Calculated properties

Formula; Symmetry; System; Method; Remark; Result; observed
(001) Sn₄PtPdCa₂ surface; Amm2; Ca-terminated, with 2 Sn and Pt beneath; r2SCAN; -; workfunction 3.0 eV; -
AgIn3P2Se2; P-4m2; (114) surface, ending in AgIn3P2Se2 over AgIn3P2Se2; r2SCAN+rVV10; -; "shift of the outer P atoms toward the vacuum, relative to the slab midplane 0.19 angstrom; shift of the outer Ag atoms toward the vacuum, relative to the slab midplane -0.58 angstrom"; -
(110) IrVGe surface; F-43m; IrVGe-terminated, with IrVGe beneath; r2SCAN; -; surface formation energy 2.4 J m-2; -
Mg₂Si₂As₃P; C2; Eu substituting for Mg (Eu_Mg), in the growth that favours it most; r2SCAN with HSE06 band edges; further charges may be stable; defect formation energy E^f for a mid-gap Fermi level 1.57 eV; -
(110) Pd₄Ti₂HfSb₄ surface; I-42m; HfPd₂Sb₂-terminated, with Pd beneath; r2SCAN; -; workfunction 4.4 eV; -
Li2Cu2TeO6; C2/m; (001) surface, ending in half a plane of Li over 2 O, pattern: 2 of 2 that end so, from the bulk band edges; r2SCAN; -; CBM depth below vacuum 2.7 eV; -
GaS₂; P-1; -; HSE06; -; calculated bandgap in the monolayer limit 2.45 eV; -
Co₅Ta₄As₅; I-4; Ge substituting for As (Ge_As), site 8g at 0.09 0.21 0.75; r2SCAN with HSE06 band edges; -; photoluminescence linewidth at room temperature for recombination of a conduction-band electron with the defect in charge state 0 0.32 eV; -
AgCuIn2Se4; I-42m; (101) surface, ending in half a plane of Cu over Se; r2SCAN+rVV10; -; shift of the outer Cu atoms toward the vacuum, relative to the slab midplane -1.10 angstrom; -
Sb₂AsSe; Cm; -; r2SCAN+rVV10; -; "interlayer distance in the bulk crystal 5.96 angstrom; shortest interlayer contact 3.36 angstrom"; -
(11-20) 8H-SiC surface; P6₃mc; SiC-terminated, with SiC beneath; r2SCAN; -; "energy of occupied surface states above the valence band maximum 0.48 eV; energy separation of unfilled surface states below the conduction-band bottom 0.72 eV; azimuthally averaged tensile surface stress -1.1 N/m"; -
(001) K₄(H₆TeO₆)(P₄O₁₂)·2H₂O surface; C2/c; H-terminated, with O, KHO (out of KH₂O₃) and OP beneath and, on the other side, terminated by 2 H, with HO₂ (out of KH₂O₃), O and Te beneath; r2SCAN; -; "surface energy γ̄ (mean of top and bottom surfaces) 0.27 J m-2; energy of occupied surface states above the valence band maximum 0.37 eV; energy separation of unfilled surface states below the conduction-band bottom 0.30 eV; mean direction-averaged surface stress (tensile positive) 0.3 N/m"; -
CuGeO3; C2/m; -; r2SCAN+rVV10; -; atomic volume 11 Å³/atom; CuGeO3 (Pmma): volume = 11.95 Å³/atom (diffraction)
Ca₄CN₄; Pnma; N vacancy (V_N), site 4c at 0.5 0.25 0.62, in the growth that favours it most; r2SCAN with HSE06 band edges; further charges may be stable; defect formation energy E^f for a mid-gap Fermi level 0.80 eV; -
(10-14) VMgO₂ surface; R-3m; VMgO2-terminated, with VMgO2 beneath; r2SCAN+U; -; "energy separation of unfilled surface states below the conduction-band bottom 1.43 eV; azimuthally averaged tensile surface stress 2.9 N/m"; -
CrOF; Pmmn; -; r2SCAN+U+rVV10; -; "exfoliation energy per unit area 26.7 meV Å⁻²; E_exf 52 meV/atom; monolayer E_vac − E_VBM 7.39 eV; 1L electron affinity 4.92 eV; net magnetisation M of the isolated layer 3 μB per formula unit"; -
pucherite (VBiO₄); -; (010)-oriented surface, terminated by 2 O, with Bi beneath, from the bulk band edges; HSE06; -; valence band maximum below the vacuum level 8.2 eV; -
wurtzite GaN; -; As–Ca defect pair (As_N–Ca_Ga); r2SCAN; "As_N–Ca_Ga(+4) can rearrange into a lower defect; As_N–Ca_Ga(+4) may not be converged; As_N–Ca_Ga can rearrange into a lower defect; the host may rearrange around As_N–Ca_Ga(+4)"; transition level (4+/3+) above Ev -0.36 eV; -
monoclinic HfO₂; -; Si–F defect pair (Si_Hf–Fᵢ); HSE06; "the host may rearrange around Si_Hf–F_i(0); Si_Hf–F_i can rearrange into a lower defect; the host may rearrange around F_i(0); F_i can rearrange into a lower defect"; complex binding energy for neutral defects (positive if bound) 0.90 eV; -
La2Ti2O7; P21; O vacancy, site 2a at 0.4 0.76 0.06; HSE06; further charges may be stable; "ZPL for capture of a valence-band hole (initial charge state +1) 3.67 eV; lattice reorganization energy λ (h⁺ capture, initial q = +1) 1.10 eV; average vibrational quantum for hole capture by a center of charge +1 68 meV; lower-bound estimate of the Huang–Rhys parameter S for hole trapping in charge state +1 16.0; classical barrier ΔEb for non-radiative hole capture in the +1 charge state 1.50 eV; emission peak energy for radiative hole capture in charge state +1 2.57 eV"; -
(10-10) Rh₃LaSi₂ surface; P6/mmm; terminated by a half-occupied layer of LaRh, with Si beneath; r2SCAN; -; azimuthally averaged tensile surface stress 2.9 N/m; -
AgCuSr₂; R3m; -; r2SCAN+rVV10; -; "first-neighbor distance r(Cu–Ag) 2.58 angstrom; first-neighbor distance r(Sr–Ag) 3.26 angstrom; first-neighbor distance r(Sr–Cu) 3.26 angstrom"; -
(102) Bi₂OSe₂ surface; P4/nmm; Bi-terminated, with Bi and O beneath; r2SCAN+rVV10; -; surface formation energy 0.6 J m-2; -
GdTi0.875Sc0.125O3; Pnma; random alloy; r2SCAN+U; -; formation energy from the elements -3.6 eV per atom; -